Simulation summary

zirconium silicon sulfide [P4/nmm]; r2SCAN+rVV10; compression modulus: 138 GPa [measured: bulk modulus = 141 GPa (tetragonal PbFCl-type, high-pressure synchrotron XRD)]